{"formula": "ScPtZn₂", "sg": "Fm3̄m, #225", "xc": "r2SCAN+SOC", "volume [Å³ per atom]": 15.2}
{"formula": "KMgBO3", "sg": "C2/c", "xc": "SevenNet-0 (machine-learned potential)", "remark": "without LO-TO splitting", "highest zone-center phonon [cm⁻¹]": 1249}
{"formula": "TiAuIn", "sg": "F4̄3m, #216", "xc": "PBEsol", "remark": "doubtful", "mean electronic relative permittivity": 27.16, "long-wavelength refractive index (mean over directions)": 5.212}
{"formula": "CaGeN", "sg": "P4/nmm, #129", "case": "under uniaxial strain of +3% in the [001] direction, other dimensions fixed", "xc": "MACE-MPA-0 (machine-learned potential)", "remark": "without LO-TO splitting", "highest zone-center phonon [cm⁻¹]": 701}
{"formula": "sodium hydrosulfide", "sg": "P2₁/m, #11", "case": "at the lattice parameters of NaHSe", "xc": "CAM-B3LYP", "calculated band gap [eV]": 6.80}
{"formula": "Cs₂VMnF₆", "sg": "Fm3̄m, #225", "xc": "PBEsol+U", "electron effective mass [electron masses]": 0.45}
{"formula": "TiCuGe", "sg": "P-62m", "xc": "PBEsol", "formation energy [eV per atom]": -0.47}
{"formula": "pseudobrookite-type aluminum titanate", "case": "under uniaxial strain of +2.4% in the [010] direction, other dimensions fixed", "xc": "PBEsol", "static dielectric constant": 15.5}
{"formula": "ZnCd₄S₄Te", "sg": "I4̄, #82", "xc": "HSE06", "remark": "without LO-TO splitting", "highest zone-center phonon [cm⁻¹]": 290}
{"formula": "Pt₂Ga₂Al", "sg": "P3̄m1, #164", "xc": "HSE06", "density of states within about 0.2 eV of the Fermi level [states/eV per atom]": 0.161}
{"formula": "SrS2", "sg": "I4/mcm", "case": "at 3 GPa", "xc": "r2SCAN", "change in volume [%]": -4.954}
{"formula": "SiC", "sg": "P3m1", "case": "-1.5% biaxial strain in the (11-20) plane", "xc": "GFN1-xTB (tight binding)", "volume [Å³ per atom]": 11.0, "lab value": "unstrained SiC (R3m): volume = 10.35 Å³/atom (diffraction)"}
{"formula": "ordered ZnS₀.₃₇₅Se₀.₆₂₅", "sg": "R3m, #160", "xc": "HSE06", "formation energy [eV per atom]": -0.90}
{"formula": "Sr₂FeO₂F₂", "sg": "I4/mmm, #139", "case": "-3.6% axial strain in the [110] direction", "xc": "optB88-vdW", "magnetic moment [μB per atom]": 0.46}
{"formula": "Nb₂CuSn", "sg": "P4/mmm, #123", "xc": "PBEsol", "lowest optical phonon at the zone centre (negative if imaginary) [cm⁻¹]": 126.9, "resistivity from phonons at 300 K (in the basal plane) [μΩ cm]": 14.76, "resistivity from phonons at 300 K (along c) [μΩ cm]": 18.24, "electrons' mean free path at 300 K [nm]": 8.657}
{"formula": "CsKSe", "sg": "P4/nmm, #129", "xc": "PET-OMAD-S+D3(BJ) (machine-learned potential)", "lowest optical phonon at the zone centre (negative if imaginary) [cm⁻¹]": 46.03}
{"formula": "SrCd₂C₃N₆", "sg": "C2/m, #12", "xc": "PBEsol", "bulk modulus [GPa]": 84}
{"formula": "zinc silicon nitride", "sg": "I4̄2d, #122", "xc": "PBEsol+U", "volume [Å³ per atom]": 10.0}
{"formula": "YCuIn", "sg": "P6₃/mmc, #194", "xc": "r2SCAN", "lowest optical phonon at the zone centre (negative if imaginary) [cm⁻¹]": 28.74}
{"formula": "RhSbSe", "sg": "P213", "xc": "HISS", "volume [Å³ per atom]": 19.6}
{"formula": "TaNiRhZn", "sg": "I4̄m2, #119", "case": "at the lattice parameters of TaIrRhZn", "xc": "r2SCAN", "magnetic moment [μB per atom]": 0.01}
{"formula": "NaLi₂Zr₃Rh₃Sn₃", "sg": "Imm2, #44", "case": "at 6 GPa", "xc": "PBEsol", "lowest optical phonon at the zone centre (negative if imaginary) [cm⁻¹]": 103.9}
{"formula": "Zr₂PdCu", "sg": "P4/mmm, #123", "xc": "AM05", "calculated band gap [eV]": 0.00}
{"formula": "CoWMo₆", "sg": "C2/m, #12", "xc": "r2SCAN+rVV10", "remark": "not the ground state", "formation energy [eV per atom]": 0.09}
{"formula": "NiAlO₃", "sg": "R3̄, #148", "xc": "r2SCAN", "remark": "without LO-TO splitting", "highest zone-center phonon [cm⁻¹]": 680}
{"formula": "ordered InTe₀.₅Se₀.₅", "sg": "P4mm, #99", "xc": "optB88-vdW", "bulk modulus [GPa]": 35}
{"formula": "SnHfSi₂O₈", "sg": "P2/m, #10", "xc": "r2SCAN", "formation energy [eV per atom]": -2.68}
{"formula": "Cu2MnSiSe4", "sg": "I-42m", "case": "+1.6% biaxial strain in the (001) plane, other dimensions held", "xc": "PBEsol", "calculated band gap [eV]": 0.21}
{"formula": "Mn2FeIn", "sg": "F-43m", "case": "on the lattice of Mn2FeAl", "xc": "r2SCAN", "mean distance to the nearest neighbour [Å]": 2.589, "mean distance from the In site to its 8 nearest neighbours [Å]": 2.589}
{"formula": "Rb₂TaCl₆", "sg": "Fm3̄m, #225", "xc": "WC", "density of states within about 0.2 eV of the Fermi level [states/eV per atom]": 1.062}
{"formula": "LaRh₂Si₂N", "sg": "I4/mmm, #139", "case": "ε_biax = +1.5% in the (100) plane", "xc": "r2SCAN+SOC", "volume [Å³ per atom]": 16.1}
{"formula": "Ti₂NbV₂Fe", "sg": "C2/m, #12", "xc": "HSE06", "remark": "doubtful: the average over energy may be far from the value at the Fermi level itself, and can even change the other way", "density of states within about 0.2 eV of the Fermi level [states/eV per atom]": 0.460}